Simulation summary

Crystal	Symmetry	Case	experiment	Theory	Atomic volume [A^3/atom]
FeC2O4·2H2O	C2/c	-	volume 9.97 Å³/atom (293 K, diffraction)	r²SCAN	10
ZnMn6GeN2	P4/mmm	without spin polarization	-	r²SCAN	10
Sc5CS4	I4/m	-	-	r²SCAN	17
LiSCN	Pnma	-	-	r²SCAN	15
CaYRh4 intermetallic	F-43m	-	-	r²SCAN	18
lithium calcium aluminum silicide (Li2CaAl2Si2)	R-3m	-	-	r²SCAN	18
orthorhombic ZnSiN2	Pna21	-	-	r²SCAN	10
parawollastonite (CaSiO3)	-	-	volume 13.15 Å³/atom (diffraction)	r²SCAN	13